Simulation summary

1. Ba₂SrTi₃O₉ in Amm2, -4.5% biaxial strain in the (010) plane: DFT (r2SCAN) hole mass (harmonic mean over directions) 1.163 m_e
2. C₄N₅S₃ in P1̄, at 4.5 GPa: r2SCAN+D3(BJ) density of states within about 0.4 eV of the Fermi level 0.144 states/eV per atom
3. chalcopyrite CuGaTe₂, +0.5% uniaxial strain along [110]: DFT-PBEsol hole mass (harmonic mean over directions) 0.094 m_e, energy relative to the unstrained cell 0.152 meV/atom, uniaxial stress, positive in tension 0.364 GPa; vs experiment: CuGaTe2 (I-42d): hole mass = 0.65 m_e (powder, doped, 300 K, density-of-states mass from measured Seebeck and Hall data)
4. C₁₈H₁₂N₂Se₂ in P1̄: rVV10 density 1.910 g/cm³, mean distance to the nearest neighbour 1.200 Å, lattice constant a 3.660 Å, lattice constant b 7.931 Å, lattice constant c 12.81 Å, mean distance from the Se site to its first shell of neighbours 1.851 Å
5. bcc Fe in Im-3m, -0.8% uniaxial strain along [111]: DFT-PBEsol lattice constant a 2.781 Å, density 8.624 g/cm³, mean distance to the nearest neighbour 2.392 Å, shortest distance from Fe to its first shell of neighbours 2.392 Å, longest distance from Fe to its first shell of neighbours 2.414 Å, mean transverse strain 0.204 %; vs experiment: unstrained Fe (Im-3m): density = 7870 kg/m³ (at STP); unstrained Fe (α, Im-3m): a = 2.87 Å
6. MoSiGe in P3₂12, +1.5% biaxial strain in the (11-20) plane: DFT (r2SCAN) energy relative to the unstrained cell 8.627 meV/atom, mean in-plane stress, positive in tension 6.404 GPa
7. LaCrCl₂F₄ in I4/mmm, spins ferromagnetic: hybrid DFT (HSE06) (remark: doubtful: it includes the strain energy of another functional's geometry) formation energy -3.09 eV/atom
8. Co₃Pt₄Cu₅ in P3m1: SevenNet-0 (machine-learned potential) elastic constant C44 19.22 GPa, Poisson's ratio (Hill average) 0.390, longitudinal speed of sound in a polycrystal 3.977 km/s, transverse speed of sound in a polycrystal 1.690 km/s, elastic Debye temperature 240.3 K
9. TiTa₂W₅ in Pm: EAM (force field) shear modulus (Hill average) 112.1 GPa, Young's modulus (Hill average) 290.7 GPa, Poisson's ratio (Hill average) 0.296, longitudinal speed of sound in a polycrystal 4.819 km/s, transverse speed of sound in a polycrystal 2.593 km/s, elastic Debye temperature 338.2 K
10. Sn₂ZnO₃ in P2₁/m: hybrid DFT (HSE06) (remark: doubtful: it includes the strain energy of another functional's geometry) formation energy -1.21 eV/atom
11. RuPd₃GeSi₃ in R3: DFT (r2SCAN) density of states within about 0.2 eV of the Fermi level 0.402 states/eV per atom
12. Ti₇Mo₆ in R3̄m, on the lattice of Ti7Cr6: DFT (r2SCAN) density of states within about 0.4 eV of the Fermi level 0.703 states/eV per atom
13. BaMgCu₂P₂ in P3̄m1: DFT (r2SCAN) lattice constant a 4.067 Å, lattice constant c 7.827 Å, density 5.194 g/cm³, mean distance to the nearest neighbour 2.573 Å
14. W2CrTe4Se2 in P3m1: rev-vdW-DF2 formation energy -0.13 eV/atom
15. ZrTaAg8 in C2/m: DFT (r2SCAN) formation energy 0.12 eV/atom
16. ordered Hf₀.₈Zr₀.₂S₁.₂Se₀.₈ in P3m1, at 1 GPa: HLE16 hole mass (harmonic mean over directions) 0.404 m_e
17. KAlO₂ in Pbca, -1.6% biaxial strain in the (001) plane: DFT-PBEsol static dielectric constant 7.8
18. ordered MgSnSb₀.₅P₀.₅As in P1: DFT-PBEsol calculated band gap 0.42 eV
19. PbGeAs₂ in I4̄2d, at 1 GPa: hybrid DFT (HSE06) calculated band gap 0.24 eV
20. C₇H₅NS₅ in P1̄, -1.5% uniaxial strain along [100]: r2SCAN+D3(BJ) volume 13.6 Å³/atom
21. MoAl2 in I4/mmm: PET-OMat-S (machine-learned potential) formation energy -0.12 eV/atom
22. Ag₂CdSiS₄ in I4̄2m: DFT-PBEsol mean electron effective mass 0.17 m_e
23. CrNi3S4 in P-43m: DFT (r2SCAN) bulk modulus 60 GPa
24. ordered K₀.₄Na₀.₆Br in C2/m: TPSS calculated smallest direct gap 4.442 eV